DFT results

HfZrO4 [P-4m2] (-1.6% uniaxial strain along [110]) was studied in r2SCAN, where its calculated band gap Eg equals 4.81 eV.
Within WC, Li2Ca4HgCd [R-3m] is found to have a calculated band gap Eg of 0.00 eV.
Within rev-vdW-DF2, SnGeSeTe [Pmn21] (-3% biaxial strain in the (010) plane) is found to have a calculated band gap Eg of 0.00 eV.
Within GFN1-xTB (tight binding), willemite-II Si3N4 [I-43d] (+2% uniaxial strain along [001], other dimensions held) is found to have a calculated band gap Eg of 4.50 eV. As measured, unstrained Si3N4 (amorphous) has a band gap of 5.0 eV (stoichiometric).
ScInAl2O6 [R3] (biaxially strained by -1% in the (11-20) plane) was studied in RPBE, where its calculated band gap Eg equals 3.13 eV.
Within r2SCAN, Ga3InAlN5 [Cm] is found to have a calculated band gap Eg of 1.12 eV.
Within GW (G₀W₀@PBEsol), SiO2 [Fd-3m] is found to have a calculated band gap Eg of 8.62 eV. Measurements on SiO2 (phase not stated) find a band gap of 9.0 eV (indirect).
InAlO3 [Cm] (-3% biaxial strain in (001), no Poisson relaxation) was studied in PBE0@PBE, where its calculated band gap Eg equals 4.34 eV.
Within PW91, Au2MgInSn [P-6m2] is found to have a calculated band gap Eg of 0.00 eV.
Within PBE, Nb2O5 [Pmmn] is found to have a calculated band gap Eg of 2.27 eV. Experiment gives Nb2O5 (phase not stated) a band gap of 3.4 eV (approximate).
Within GW (G₀W₀@LDA), BaTiO3 [Amm2] (at 3 gigapascals) is found to have a calculated band gap Eg of 3.88 eV. In experiments on BaTiO3 (P4mm), the band gap is 3.2 eV (undoped).
GeSi7 [R3m] (under uniaxial strain of +1.5% in the [0001] direction) was studied in GFN1-xTB (tight binding), where its calculated band gap Eg equals 0.27 eV.
Within PBEsol, K2PbZnAs2 [P-6m2] is found to have a calculated band gap Eg of 0.00 eV.
Within rev-vdW-DF2, Pb2InVO6 [Pmm2] is found to have a calculated band gap Eg of 1.26 eV.
Mg2TiSn3O10 [Cm] (+0.75% biaxial strain in the (001) plane) was studied in LDA, where its calculated band gap Eg equals 2.65 eV.
Within PBEsol, Ta2NbWRu4 [P4mm] (at 2 gigapascals) is found to have a calculated band gap Eg of 0.00 eV.
CoAg2Al2 [R-3m] (non-spin-polarized) was studied in LDA, where its calculated band gap Eg equals 0.00 eV.
Ba2HfZrO6 [Fm-3m] (ε = +3% along [110], all other strain components zero) was studied in PBE, where its calculated band gap Eg equals 3.12 eV.
Cu2PbZrSe4 [Pm] was studied in HSEsol, where its calculated band gap Eg equals 0.54 eV.
Within PBEsol, Ba2CoWO6 [Fm-3m] (+0.75% biaxial strain in the (001) plane) is found to have a calculated band gap Eg of 0.00 eV. In experiments on unstrained Ba2CoWO6 (Fm-3m), the optical gap is 2.32 eV (powder, surface photovoltage at room temperature).
Ta2O5 [Cmmm] (initial space group P2/m) was studied in GW (G₀W₀@PBE), where its calculated band gap Eg equals 3.44 eV. As measured, Ta2O5 (phase not stated) has a band gap of 4.0 eV (n-type).
bromargyrite (AgBr) (initial space group P21/m) was studied in GFN1-xTB (tight binding), where its calculated band gap Eg equals 1.80 eV. As measured, it has a band gap of 2.68 eV (NaCl structure, indirect, at low temperature).
In4Se3S [P3m1] was studied in HSE06, where its calculated band gap Eg equals 1.23 eV.
TaNbP2 [Pc] was studied in HSEsol, where its calculated band gap Eg equals 0.00 eV.
Mg2HgZnO4 [P4/mmm] was studied in LDA, where its calculated band gap Eg equals 0.00 eV.
Within PW91, Hg2Zn4Se3Te3 [P3m1] is found to have a calculated band gap Eg of 0.00 eV.
Within HSE06, La3ScO6 [Amm2] is found to have a calculated band gap Eg of 5.19 eV.
Ti2Ru4AgAl3 [P4mm] was studied in PBE, where its calculated band gap Eg equals 0.00 eV.
Bi2Te3 [R-3m] (biaxially strained by +1.5% in the (0001) plane) was studied in HSE06@PBE, where its calculated band gap Eg equals 0.44 eV. When unstrained Bi2Te3 (R-3m) is measured, the band gap is 0.13 eV (298 K).
Within GW (G₀W₀@PBEsol), In2GaAlN4 [P3m1] (biaxially strained by -1% in the (0001) plane) is found to have a calculated band gap Eg of 1.08 eV.
Sn3Ge2SiN8 [Pm] (under uniaxial strain of -1.5% in the [100] direction) was studied in RPBE, where its calculated band gap Eg equals 0.97 eV.
Within LDA, BaSrHf2O6 [P4/mmm] is found to have a calculated band gap Eg of 3.58 eV.